{"formula": "Cu3BiSe4", "sg": "C2/m", "xc": "DFT-PBEsol", "E_f [eV/atom]": -0.12}
{"formula": "SnPb3Ge4", "sg": "P3m1", "xc": "r2SCAN+rVV10", "E_f [eV/atom]": 0.24}
{"formula": "Li2AgBiS4", "sg": "I-42m", "xc": "DFT-HSE06", "calculated energy gap [eV]": 1.37}
{"formula": "Pt5Ge", "sg": "C2/m", "xc": "AM05", "D(E) averaged from about 0.2 eV below to about 0.2 eV above E_F [states/eV per atom]": 0.881}
{"formula": "Tl2O2ClI", "sg": "Pmm2", "case": "+3.6% biaxial strain in the (001) plane", "xc": "r2SCAN+D3(BJ)", "unit-cell edge length a [angstrom]": 3.977, "cell length b [angstrom]": 4.312, "c-axis lattice parameter [angstrom]": 8.519, "ρ [g cm⁻³]": 6.855, "average nearest-neighbor distance [angstrom]": 2.443, "shortest O nearest-neighbour distance [angstrom]": 2.253}
{"formula": "AgBC4N4", "sg": "P-43m", "case": "[111] axis strained uniaxially by +0.75%", "xc": "MVS", "calculated E_g^dir [eV]": 4.741}
{"formula": "V2ZnCu", "sg": "P4mm", "xc": "AM05", "D(E) averaged from about 0.2 eV below to about 0.2 eV above E_F [states/eV per atom]": 0.978, "average Fermi velocity [10⁵ m/s]": 3.274}
{"formula": "Ca4Ta2O9", "sg": "P63/m", "xc": "DFT-HSE06", "unit-cell edge length a [angstrom]": 5.656, "c-axis lattice parameter [angstrom]": 15.09, "ρ [g cm⁻³]": 5.293, "average nearest-neighbor distance [angstrom]": 2.047}
{"formula": "Sn5SSe3Te", "sg": "R3m", "xc": "r2SCAN+SOC", "remark": "doubtful: it includes the strain energy of another functional's geometry", "E_f [eV/atom]": -0.36}
{"formula": "HfTa3CN3", "sg": "P3m1", "xc": "SevenNet-l3i5 (machine-learned potential)", "remark": "without LO-TO splitting", "highest phonon wavenumber at q = 0 (without LO–TO splitting) [1/cm]": 696}
{"formula": "MgO2", "sg": "Pa-3", "case": "(001) in-plane biaxial strain of -4.5%", "xc": "HISS", "cell volume per atom [A^3/atom]": 8.7}
{"formula": "LiBSe2", "sg": "I-42d", "xc": "SOGGA", "remark": "doubtful: it includes the strain energy of another functional's geometry", "E_f [eV/atom]": -0.54}
{"formula": "Zn2ScPd3", "sg": "P4/mmm", "xc": "DFT-r2SCAN", "D(E) averaged from about 0.2 eV below to about 0.2 eV above E_F [states/eV per atom]": 0.298, "orientationally averaged unscreened plasma frequency [eV]": 5.250, "Drude plasma frequency for light polarized in the basal plane [eV]": 6.092, "bulk resistivity × MFP, directional mean [10⁻¹⁶ Ω m²]": 14.29, "resistivity–mean free path product in the basal plane [10⁻¹⁶ Ω m²]": 10.95}
{"formula": "ScTaP", "sg": "P4/nmm", "xc": "TPSS", "E_f [eV/atom]": -0.95}
{"formula": "ilmenite-type MgGeO3", "experimental value": "a = 4.937, c = 13.741 Å (298 K, X-ray powder diffraction), density = 4.97 g/cm³ (ilmenite)", "xc": "DFT-r2SCAN", "unit-cell edge length a [angstrom]": 4.945, "c-axis lattice parameter [angstrom]": 13.73, "ρ [g cm⁻³]": 4.967, "average nearest-neighbor distance [angstrom]": 1.897, "mean Ge–neighbor distance (6 nearest neighbors) [angstrom]": 1.909}
{"formula": "BaSrAl2Ga2O8", "sg": "P-3", "case": "(0001) in-plane biaxial strain of +0.5%", "xc": "HSE06+BSE", "refractive index n at 589 nm with electron-hole interaction": 1.855}
{"formula": "Li5PTe", "sg": "P4/mmm", "xc": "DD-PBE0", "calculated energy gap [eV]": 1.94}
{"formula": "Li2BaCaSb2", "sg": "P-3m1", "xc": "MS1", "cell volume per atom [A^3/atom]": 28.2}
{"formula": "LaPt2Ag3", "sg": "P6/mmm", "xc": "DFT-r2SCAN", "E_f [eV/atom]": -0.48}
{"formula": "Zr2Ga", "sg": "I4/mcm", "xc": "PET-MAD-S 1.6 (machine-learned potential)", "remark": "without LO-TO splitting", "highest phonon wavenumber at q = 0 (without LO–TO splitting) [1/cm]": 219}
{"formula": "Lu3C", "sg": "Immm", "xc": "rev-vdW-DF2", "D(E) averaged from about 0.2 eV below to about 0.2 eV above E_F [states/eV per atom]": 1.075, "average Fermi velocity [10⁵ m/s]": 2.291}
{"formula": "LaBiRuAlO6", "sg": "R3", "xc": "BEEF-vdW", "calculated energy gap [eV]": 0.00}
{"formula": "LaAlIn2O6", "sg": "R-3", "xc": "SevenNet-0 (machine-learned potential)", "remark": "without LO-TO splitting", "highest phonon wavenumber at q = 0 (without LO–TO splitting) [1/cm]": 578}
{"formula": "SnHf2SiO8", "sg": "Cmmm", "xc": "AM05", "CBM effective mass [m_e]": 0.40}
{"formula": "Cs2ThPbSeS3", "sg": "Pm", "xc": "SevenNet-0 (machine-learned potential)", "E_f [eV/atom]": -1.38}
{"formula": "Sc2GeS", "sg": "R-3m", "xc": "MS-B86bl", "remark": "doubtful: it includes the strain energy of another functional's geometry", "E_f [eV/atom]": -1.35}
{"formula": "SrCu2S2", "sg": "P-3m1", "xc": "DFT-HSE06", "calculated energy gap [eV]": 2.17}
{"formula": "B1 MgTe", "xc": "TM", "relative total energy (R3m phase taken as zero) [meV/atom]": -16.19}
{"formula": "ZrTi2CuO", "sg": "I4/mcm", "xc": "HISS", "calculated energy gap [eV]": 0.00}
{"formula": "BaIrGeO6", "sg": "P312", "xc": "MACE-MPA-0 (machine-learned potential)", "remark": "not the ground state", "E_f [eV/atom]": -1.71}
{"formula": "CoInSi", "sg": "P21/m", "xc": "PET-OMat-S (machine-learned potential)", "lowest zone-centre optic mode frequency (negative when imaginary) [1/cm]": 100.9}
{"formula": "Ca3ZnO4", "sg": "Cmmm", "case": "under uniaxial strain of -2.4% in the [001] direction, other dimensions fixed", "xc": "HSE06+BSE", "refractive index n at 589 nm with electron-hole interaction": 2.088}